{"formula": "trirutile-type magnesium tantalate", "xc": "PBEsol", "computed lowest direct band-gap energy E_dir [eV]": 3.027, "measured": "band gap 4.28 eV (absorption edge in optical transmission)"}
{"formula": "potassium aluminum molybdate", "sg": "P-3m1, trigonal", "xc": "HSE06@PBE", "computed lowest direct band-gap energy E_dir [eV]": 5.670}
{"formula": "GeO4Si", "sg": "Cmmm, orthorhombic", "case": "(100) face, 15.3 Å film", "xc": "rSCAN", "computed lowest direct band-gap energy E_dir [eV]": 3.111}
{"formula": "Sb2Se3", "sg": "Pnma", "case": "sheet, 3 layers", "xc": "PBE+D3(BJ)", "computed lowest direct band-gap energy E_dir [eV]": 0.854, "measured": "bulk Sb2Se3 (Pnma): smallest direct gap 1.22 eV"}
{"formula": "AlGaO3", "sg": "R3c", "case": "(11-20) surface, 9.7 Å film", "xc": "HSE06@PBE", "computed lowest direct band-gap energy E_dir [eV]": 4.122, "measured": "AlGaO3 (alloy, R-3c): band gap 6.45 eV (film, XPS energy-loss onset)"}
{"formula": "FeSTe", "sg": "P21/c, monoclinic", "case": "(010) face, 5.9 Å film", "xc": "BLYP", "remark": "doubtful", "computed lowest direct band-gap energy E_dir [eV]": 0.227}
{"formula": "Cd2SSe2Zn", "sg": "I-4m2, tetragonal", "case": "(100) face, 8.4 Å film", "xc": "LDA", "computed lowest direct band-gap energy E_dir [eV]": 1.413}
{"formula": "MgS3Zn2", "sg": "Cc, monoclinic", "case": "(010) face, 17.2 Å film", "xc": "PBE0@PBE", "computed lowest direct band-gap energy E_dir [eV]": 4.650}
{"formula": "sodium sulfate-V", "case": "(010) face, 4.8 Å film", "xc": "WC", "computed lowest direct band-gap energy E_dir [eV]": 5.018}
{"formula": "wurtzite CdS", "sg": "P63mc", "xc": "HSE06@PBE", "computed lowest direct band-gap energy E_dir [eV]": 1.996, "measured": "band gap 2.4 eV (295 K)"}
{"formula": "C", "sg": "Ia-3", "case": "(001) surface, 8.9 Å film, hydrogen-capped", "xc": "HSE06@PBE", "computed lowest direct band-gap energy E_dir [eV]": 3.237, "measured": "bulk C (diamond, Fd-3m): smallest direct gap 7.4 eV (300 K)"}
{"formula": "Al3PAsSb", "sg": "Cm", "case": "(010) surface, 6.1 Å film", "xc": "PBEsol", "computed lowest direct band-gap energy E_dir [eV]": 0.311}
{"formula": "LiNa3S4", "sg": "P-6m2, hexagonal", "case": "(11-20) face, 8.6 Å film", "xc": "PBEsol", "computed lowest direct band-gap energy E_dir [eV]": 1.254}
{"formula": "MgZnO2", "sg": "P3m1", "case": "(11-20) surface, 4.9 Å film", "xc": "HSE06@PBE", "computed lowest direct band-gap energy E_dir [eV]": 3.868, "measured": "MgZnO2 (alloy, P63mc): band gap 4.5 eV (film)"}
{"formula": "boron phosphide", "case": "(110) thin film, about 11 Å thick, with N for the outermost P", "xc": "vdW-DF-C09", "computed lowest direct band-gap energy E_dir [eV]": 0.847}
{"formula": "beta-hafnium nitride iodide", "case": "two-dimensional crystal, 2 layers", "xc": "r2SCAN", "computed lowest direct band-gap energy E_dir [eV]": 2.521}
{"formula": "zinc-blende GeSi", "case": "(110) face, 5.9 Å film, hydrogen-capped", "xc": "r2SCAN", "computed lowest direct band-gap energy E_dir [eV]": 1.779}
{"formula": "4H-gallium selenide", "case": "two-dimensional crystal, 3 layers", "xc": "HSE06@PBE", "computed lowest direct band-gap energy E_dir [eV]": 2.120, "measured": "GaSe (P63mc): band gap 3.0 eV (film, 2 layers, 77 K, scanning tunnelling spectroscopy)"}
{"formula": "ZrNCl", "sg": "R-3m", "xc": "HSEsol", "computed lowest direct band-gap energy E_dir [eV]": 3.205, "measured": "smallest direct gap 3.4 eV (at an unstated temperature, by optical absorption)"}
{"formula": "M'-type yttrium tantalate", "case": "(010) face, 16.6 Å film", "xc": "HSE06@PBE", "computed lowest direct band-gap energy E_dir [eV]": 6.110, "measured": "bulk YTaO4 (C2/c): band gap 5.0 eV (transmittance)"}
{"formula": "Bi2SSeTe", "sg": "R3m, rhombohedral", "case": "two-dimensional crystal, 1 layer", "xc": "optB88-vdW", "computed lowest direct band-gap energy E_dir [eV]": 1.230}
{"formula": "CuPt-ordered AsGa2P", "case": "(11-20) face, 3.9 Å film", "xc": "PBE", "computed lowest direct band-gap energy E_dir [eV]": 1.982, "measured": "GaP0.5As0.5 (alloy, F-43m): smallest direct gap 2.04 eV (polycrystal, 1e+17 carriers per cm³, 300 K, electroreflectance)"}
{"formula": "GaInSe2", "sg": "P63mc, hexagonal", "xc": "GLLB-SC", "computed lowest direct band-gap energy E_dir [eV]": 0.974}
{"formula": "zircon (ZrSiO4)", "case": "(110) face, 9.3 Å film", "xc": "HSE06@PBE", "computed lowest direct band-gap energy E_dir [eV]": 6.481}
{"formula": "anatase titanium dioxide", "sg": "I41/amd, tetragonal", "xc": "HSE06", "computed lowest direct band-gap energy E_dir [eV]": 3.973, "measured": "smallest direct gap 3.5 eV (anatase)"}
{"formula": "CdS3Zn2", "sg": "I-4m2, tetragonal", "case": "(100) face, 5.9 Å film", "xc": "HSE06@PBE", "computed lowest direct band-gap energy E_dir [eV]": 2.967}
{"formula": "I4PbSn", "sg": "P2/m, monoclinic", "case": "two-dimensional crystal, 2 layers", "xc": "HSE06@PBE", "computed lowest direct band-gap energy E_dir [eV]": 2.801}
{"formula": "MgSe2Zn", "sg": "R3m, rhombohedral", "xc": "HSE06", "computed lowest direct band-gap energy E_dir [eV]": 2.774}
{"formula": "4H-CdI2", "sg": "P63mc", "case": "sheet, 3 layers", "xc": "r2SCAN+D4", "computed lowest direct band-gap energy E_dir [eV]": 2.904, "measured": "CdI2 (P63mc): smallest direct gap 3.8 eV (at an unstated temperature, by optical reflectivity, on a single crystal)"}
{"formula": "SSeW", "sg": "R3m, rhombohedral", "xc": "PBEsol", "computed lowest direct band-gap energy E_dir [eV]": 1.791, "measured": "SSeW (alloy, P63/mmc): optical gap 1.77 eV (1 layer, micro-photoluminescence peak)"}
{"formula": "AlN3Sc2", "sg": "Cmcm, orthorhombic", "xc": "HSE06", "computed lowest direct band-gap energy E_dir [eV]": 1.643}
{"formula": "As4Ga3In2Sb", "sg": "R3m, rhombohedral", "case": "(11-20) face, 8.4 Å film", "xc": "LDA", "computed lowest direct band-gap energy E_dir [eV]": 0.911}